DFT results

Na3AlBr6 (C2) by HSE06 => calculated smallest valence-to-conduction band separation at the same k-point 4.90 eV
double perovskite TaScBa₂O₆ (Fm3̄m, no. 225) by HSE06 => calculated smallest valence-to-conduction band separation at the same k-point 4.68 eV; vs measured: band gap 4.66 eV (powder, diffuse reflectance)
CdCuI₃ (R3̄m, no. 166) by optB86b-vdW => calculated smallest valence-to-conduction band separation at the same k-point 1.07 eV
cesium hexafluorostannate(IV) (Cs₂SnF₆) (P3̄m1, no. 164) by HSE06 => calculated smallest valence-to-conduction band separation at the same k-point 8.05 eV
InRbO (C2/m, no. 12) by HSE06 => calculated smallest valence-to-conduction band separation at the same k-point 1.75 eV
BaLiSb (P6̄2m, no. 189) by r2SCAN => calculated smallest valence-to-conduction band separation at the same k-point 1.04 eV
Al₆MgSiC₄O₄ (Pm, no. 6) by r2SCAN => calculated smallest valence-to-conduction band separation at the same k-point 2.57 eV
GaCuCl₄ (P4̄2c, no. 112) by r2SCAN => calculated smallest valence-to-conduction band separation at the same k-point 2.69 eV
AlGaSeS₂ (P3̄m1, no. 164) by r²SCAN+rVV10 => calculated smallest valence-to-conduction band separation at the same k-point 2.35 eV
InTlAs₄P₁₀ (Pnma, no. 62) by r2SCAN => calculated smallest valence-to-conduction band separation at the same k-point 1.37 eV
CdSb2O6 (P-31m) by HSE06 => calculated smallest valence-to-conduction band separation at the same k-point 3.87 eV
scandium orthoaluminate (ScAlO₃) (R3̄, no. 148) by r2SCAN => calculated smallest valence-to-conduction band separation at the same k-point 5.12 eV
strontium metavanadate (SrV₂O₆) (C2/m, no. 12) by HSE06 => calculated smallest valence-to-conduction band separation at the same k-point 4.58 eV
BaAgSeF (Cmme) by HSE06 => calculated smallest valence-to-conduction band separation at the same k-point 3.01 eV
double perovskite ReBa₂LiO₆ by HSE06 => calculated smallest valence-to-conduction band separation at the same k-point 3.30 eV
Mo₃Nb₂O₁₄ (Cm, no. 8) by HSE06 => calculated smallest valence-to-conduction band separation at the same k-point 3.61 eV
Si3BC3P (P3m1) by r2SCAN => calculated smallest valence-to-conduction band separation at the same k-point 3.56 eV
BeInGaTe4 (I-4) by HSE06 => calculated smallest valence-to-conduction band separation at the same k-point 1.77 eV
SrBe2Si2O7 (Pmn21) by HSE06 => calculated smallest valence-to-conduction band separation at the same k-point 7.73 eV
Al₃Rb₇O₈ (I4̄m2, no. 119) by HSE06 => calculated smallest valence-to-conduction band separation at the same k-point 2.28 eV
NaNbB2O6 (P21) by r2SCAN => calculated smallest valence-to-conduction band separation at the same k-point 4.20 eV
BIBO (BiBO) by HSE06 => calculated smallest valence-to-conduction band separation at the same k-point 5.85 eV
In(OH)2F (Cc) by HSE06 => calculated smallest valence-to-conduction band separation at the same k-point 4.70 eV
CuAcSe₂ (P2₁/c, no. 14) by HSE06 => calculated smallest valence-to-conduction band separation at the same k-point 1.77 eV